First-principles data

compound & space group & system & theory & remark & calculated bandgap [eV] & lab value \\
\hline
CaLaGa$_{4}$ & Imm2, #44 & - & HISS & - & 0.00 & - \\
diindium pentatelluride(I) & - & - & HSE06+D3(BJ) & - & 1.25 & - \\
Mn$_{2}$Ga$_{2}$Ge & P$\bar{3}$m1, #164 & - & PBEsol+DMFT & - & 0.00 & - \\
Sn$_{6}$SiC & P3m1, #156 & +1.5% biaxial strain in the (0001) plane & DFT-LDA & - & 0.00 & - \\
In3AlP2Sb2 & Cmm2 & on the lattice of In3AlP2As2 & DFT-LDA & - & 0.51 & - \\
BeGeAs2 & I-42d & - & GW (G0W0 from r²SCAN) & - & 1.38 & - \\
Rb2HfBr6 & Fm-3m & on the lattice of Rb2HfCl6 & DD-r²SCANH & - & 5.27 & - \\
RbAlSbH & R3m, #160 & - & AK13 & - & 2.64 & - \\
3R-molybdenum(IV) selenide & R3m, #160 & +1.5% uniaxial strain along [1-100] & GFN1-xTB (tight binding) & - & 0.93 & MoSe2 (3-layer polytype, R3m): optical gap = 1.4 eV (nanostructure, 2 layers, 4 K, photoluminescence) \\
lonsdaleite elemental silicon & - & +1.5% biaxial strain in the (0001) plane, other dimensions held & CAM-B3LYP & - & 3.74 & unstrained Si (4-layer polytype, P63/mmc): band gap = 1.2 eV (optical transmission) \\
MgZnPb$_{2}$As$_{4}$ & I$\bar{4}$, #82 & on the lattice of MgZnSn2As4 & HSE06 hybrid DFT & - & 0.28 & - \\
Ga$_{2}$SeS & Cm, #8 & - & r²SCAN0 & - & 2.76 & - \\
Cd$_{2}$SeTe & I$\bar{4}$2d, #122 & - & HSE06 hybrid DFT & - & 1.43 & - \\
Y$_{2}$Al$_{2}$Se & R$\bar{3}$m, #166 & on the lattice of Y2Ga2Se & BLYP & - & 0.00 & - \\
O (oxygen) & P4$_{2}$/mnm, #136 & at 1.5 GPa & r²SCAN+D3(BJ) & - & 1.52 & - \\
B$_{4}$AsP$_{3}$ & Cm, #8 & - & DFT (PBEsol) & - & 0.86 & - \\
AgIn$_{2}$AsS$_{2}$ & I$\bar{4}$m2, #119 & at 4 GPa & HSE06 hybrid DFT & - & 0.93 & - \\
Rb$_{2}$CsNbO$_{4}$ & I$\bar{4}$2m, #121 & - & RS-DDH & - & 6.67 & - \\
BaCa$_{2}$SeO$_{6}$ & R$\bar{3}$, #148 & -1% biaxial strain in the (0001) plane & DFT (PBEsol) & - & 2.59 & - \\
SrCaF4 & I41/amd & - & DFT-LDA & - & 7.14 & - \\
IrRhP2S2 & P21 & - & HSE06 hybrid DFT & - & 2.53 & - \\
BaGaPO & P3m1, #156 & - & GW (G0W0 from r²SCAN) & - & 2.66 & - \\
CdSbO$_{2}$F & P2$_{1}$/m, #11 & - & HSE06+D3(BJ) & - & 3.15 & - \\
AgF2 & P21/c & +1% biaxial strain in the (001) plane & TASK & - & 0.00 & unstrained AgF2 (alpha-AgF2, Pbca): band gap = 2.2 eV (ceramic, spectroscopic ellipsometry) \\
Rh2ZnGe & P4/mmm & - & HSE12s & - & 0.00 & - \\
VAu$_{3}$Cu$_{2}$ & P4/mmm, #123 & - & HISS+SOC & not the ground state; doubtful & 0.00 & - \\
In4P2AsSb & I-4 & - & r²SCANh & - & 0.80 & - \\
BaLa & Cmmm, #65 & - & DFT (PBEsol) & - & 0.00 & - \\
La$_{5}$Ta$_{2}$O$_{12}$ & C2/m, #12 & - & WC & doubtful: a missing or small moment may come from starting with too little spin, or none & 0.00 & - \\
TiRhAl$_{2}$ & I4/mmm, #139 & at 4.5 GPa & HSE06 hybrid DFT & - & 0.00 & - \\
HfTi$_{2}$Te$_{3}$H$_{6}$ & Cm, #8 & - & PBEsol+DMFT & - & 0.00 & - \\
V$_{2}$Nb$_{2}$CN$_{3}$ & Amm2, #38 & - & DFT (PBEsol) & - & 0.00 & - \\